Simulation summary

rev-vdW-DF2 predicts that AlB2N3 (space group No. 42) (under 1.5 GPa pressure) has a longest B–X distance (X = first-shell neighbor) of 1.513 Å and a relative volume change of -4.510 %. r2SCAN+rVV10 gives Ga2GeSnTi2 (space group No. 99) (biaxially strained by -3.6% in the (001) plane) a calculated energy gap of 0.00 eV. DFT (PBEsol) gives As2CaGa2 (space group No. 14) a heat of formation of -0.56 eV/atom. revPBE gives face-centered cubic Ti an electronic density of states at the Fermi level N(E_F) of 1.772 states/eV per atom, an avg. Fermi velocity v_F of 3.294 10⁵ m/s and a total energy with respect to the P6/mmm structure of 60.05 meV atom⁻¹. r2SCAN meta-GGA predicts that AlInPSb (space group No. 160) (biaxially strained by -1% in the (0001) plane) has a lowest q = 0 optical phonon frequency ν_opt (minus sign if imaginary) of 54.70 cm⁻¹. optB88-vdW predicts that CuAu-ordered AsGa2Sb (space group No. 115) (in the In2AsSb lattice) has an average DOS within approximately ±0.2 eV of the Fermi level of 0.502 states/eV per atom. rigid-ion Morse (force field) gives ferroelectric orthorhombic O2Zr (biaxially strained by +0.5% in the (001) plane) an E_strain of 1.093 meV atom⁻¹ and a ⟨σ_∥⟩ (tension positive) of 3.048 GPa. DFT (PBEsol) predicts that Al2AsGa4P5 (space group No. 25) (-1.5% uniaxial deformation along [010]) has a longest Ga–X distance (X = first-shell neighbor) of 2.414 Å and a mean strain normal to the load axis of 0.360 %. DFT-LDA predicts that MoSe8VW2 (space group No. 156) has a net magnetization of 0.01 μB/atom. rSCAN gives RuNi2Si6 (space group P-3m1) (on the lattice of RuMo2Si6) an average DOS within approximately ±0.2 eV of the Fermi level of 0.566 states/eV per atom. DFT (PBE) predicts that Cd8Cr4Sm (space group No. 139) has a cell volume per atom of 20.7 Å³ per atom. CHGNet 0.3.0 (machine-learned potential) gives In3GaN4 (space group Pm) (+1.2% shear strain between [010] and [100]) a lowest q = 0 optical phonon frequency ν_opt (minus sign if imaginary) of 68.65 cm⁻¹. MACE-MPA-0 (machine-learned potential) gives CoPtPd2Si4 (space group Pm) (+2% uniaxial strain along [010]) a cell volume per atom of 14.2 Å³ per atom. In the lab, TiH2 (Fm-3m) at ambient pressure shows a volume of 7.42 Å³/atom (diffraction). rev-vdW-DF2 gives delta-TiH2 (space group Fm-3m) (at 4.5 GPa) a cell volume per atom of 6.9 Å³ per atom. rev-vdW-DF2 predicts that Mo3SnSe8 (space group Pmm2) has a heat of formation of -0.41 eV/atom. MACE-MPA-0 (machine-learned potential) predicts that Co3Pd3Sn2 (space group No. 160) has a lowest q = 0 optical phonon frequency ν_opt (minus sign if imaginary) of 37.53 cm⁻¹. DFT (PBE) gives NbTaC2 (space group R-3m) (on the lattice of NbVC2) an average DOS within approximately ±0.2 eV of the Fermi level of 0.311 states/eV per atom and an avg. Fermi velocity v_F of 7.963 10⁵ m/s. Measurements on unstrained HfSiO4 (I41/amd) find a highest zone-centre phonon of 1022 cm⁻¹ (powder, Raman spectroscopy). DFT (PBE) predicts that HfSiO4 (space group P21/m) (on the lattice of HfTiO4) (remark: without LO-TO splitting) has a highest optical phonon frequency at Γ of 922 cm⁻¹. DFT (PBE) predicts that GaIn5Sb6 (space group No. 8) has a calculated energy gap of 0.00 eV. When TiO2 (P42/mnm) is measured, the band gap is 3.05 eV (rutile, 298 K). HSE06 hybrid DFT gives rutile TiO2 (space group P42/mnm) a calculated energy gap of 3.24 eV. r2SCAN meta-GGA gives AgMnO5V (space group No. 31) a highest spin magnetic moment among all atomic sites of 3.440 μB. DFT (PBEsol) predicts that LaNiAsO (space group P4/nmm) (at 4 GPa) has an average DOS within approximately ±0.2 eV of the Fermi level of 0.412 states/eV per atom. WC gives Cd2MgSSe2 (space group No. 44) (remark: doubtful) a hole conductivity effective mass (directional harmonic mean) of 0.290 m0. DFT (PBE) predicts that MoSi8VW2 (space group No. 10) has an average DOS within approximately ±0.4 eV of the Fermi level of 0.255 states/eV per atom.